{"compound": "tetragonal Pt2Si", "system": "+3.6% [110]/[001] shear strain", "method": "HISS", "remark": "without LO-TO splitting", "top zone-centre optical mode [1/cm]": 356}
{"compound": "B2 FeCo", "space_group": "Pm-3m, No. 221", "system": "-2.4% biaxial strain parallel to (110)", "method": "r2SCAN", "remark": "without LO-TO splitting", "top zone-centre optical mode [1/cm]": 313}
{"compound": "Nb2W5", "space_group": "R-3m", "system": "+0.5% biaxial strain in the (0001) plane", "method": "r2SCAN", "remark": "without LO-TO splitting", "top zone-centre optical mode [1/cm]": 244}
{"compound": "Au2RbPTe4", "space_group": "I222, No. 23", "method": "MACE-MPA-0 (machine-learned potential)", "remark": "without LO-TO splitting", "top zone-centre optical mode [1/cm]": 323}
{"compound": "In2Lu2Se5S", "space_group": "Cm, No. 8", "method": "r2SCAN+D3(BJ)", "remark": "without LO-TO splitting", "top zone-centre optical mode [1/cm]": 293}
{"compound": "HfRb2Cl6", "space_group": "P-3m1, No. 164", "system": "with the lattice vectors of Rb2TiCl6", "method": "PBEsol", "remark": "without LO-TO splitting", "top zone-centre optical mode [1/cm]": 337}
{"compound": "Zn2AuBa", "space_group": "R-3m, No. 166", "method": "PET-OMAD-S (machine-learned potential)", "remark": "without LO-TO splitting", "top zone-centre optical mode [1/cm]": 165}
{"compound": "In2Ni", "space_group": "I4/mcm, No. 140", "method": "r2SCAN", "remark": "without LO-TO splitting", "top zone-centre optical mode [1/cm]": 201}
{"compound": "AlGaSc3N5", "space_group": "R3m, No. 160", "method": "PBEsol", "remark": "without LO-TO splitting", "top zone-centre optical mode [1/cm]": 758}
{"compound": "Au2Pt3", "space_group": "P-3m1, No. 164", "method": "PBEsol", "remark": "without LO-TO splitting", "top zone-centre optical mode [1/cm]": 165}
{"compound": "cubic TaKO3", "experiment": "highest zone-centre phonon 543 cm⁻¹ (powder, 300 K, infrared reflectivity)", "method": "PBEsol", "remark": "without LO-TO splitting", "top zone-centre optical mode [1/cm]": 533}
{"compound": "V2B3", "space_group": "Cmcm, No. 63", "system": "+3% uniaxial deformation along [100], cell otherwise fixed", "method": "PBEsol", "remark": "without LO-TO splitting", "top zone-centre optical mode [1/cm]": 935}